First-principles data

When tetragonal Pb2TaO4 (I4/mmm) (2 GPa) is calculated with MACE-MPA-0 (machine-learned potential) (remark: without LO-TO splitting), the ω_max(Γ) is 523 cm⁻¹. We ran DFT-PBEsol on Cd2Zn2S3Se (Amm2) and found that its polycrystalline transverse sound velocity is 2.186 km s⁻¹ and its θD from the mean sound velocity is 258.5 K. When tetragonal Ta4Nb4NiPd3 (I4mm) (3 GPa) is calculated with optB88-vdW, the D(E) averaged from about 0.4 eV below to about 0.4 eV above EF is 0.774 states/eV per atom. When monoclinic In2S3 (C2/m) (+1% (001) biaxial strain) is calculated with r2SCAN+D3(BJ), the mean electronic dielectric constant ε∞ is 7.062 and the directionally averaged long-wavelength refractive index is 2.657. As measured, In2S3 (γ, P-3m1) has a refractive index of 2.84 (300 K, Sb-doped). As measured, unstrained In2S3 (I41/amd) has an electronic permittivity of 6.5. When tetragonal MnGaGe (P4/nmm) is calculated with DFT (LDA), the magnetic moment is 0.65 Bohr magnetons per atom. As measured, MnGaGe (P4/nmm) has a net moment of 0.553 μB/atom (at 4.2 K, from the saturation magnetisation). When rhombohedral CdBe3STe3 (R3m) is calculated with B1WC, the calculated Eg is 2.48 eV. When MoRu7 (Cmm2) is calculated with rev-vdW-DF2, the D(E) averaged from about 0.2 eV below to about 0.2 eV above EF is 0.821 states/eV per atom. We ran r2SCAN+D3(BJ) on monoclinic Mo3S2SeTe3 (Cm) (6 GPa) and found that its volume per atom is 19.9 Å3/atom. We ran DFT-r2SCAN on orthorhombic GaAl2As3 (Imm2) (2 GPa) and found that its calculated Eg (direct) is 2.095 eV. We ran DFT-r2SCAN on IrAl5 (Pmmm) (+2.4% biaxial strain in the (010) plane) and found that its calculated Eg is 0.00 eV. When monoclinic ScIn2S4Br (C2/m) is calculated with DFT-HSE06, the density ρ is 4.343 g/cm3, the average distance from each atom to its closest neighbor is 2.608 angstrom, the a is 12.12 angstrom, the b is 3.674 angstrom, the length of lattice vector c is 9.214 angstrom and the interaxial angle β in the conventional cell is 115.8 °. We ran MN15 on tetragonal ordered Ge0.25Si0.75 (P-4m2) (+1.5% [100]/[001] shear strain) and found that its calculated Eg is 1.98 eV.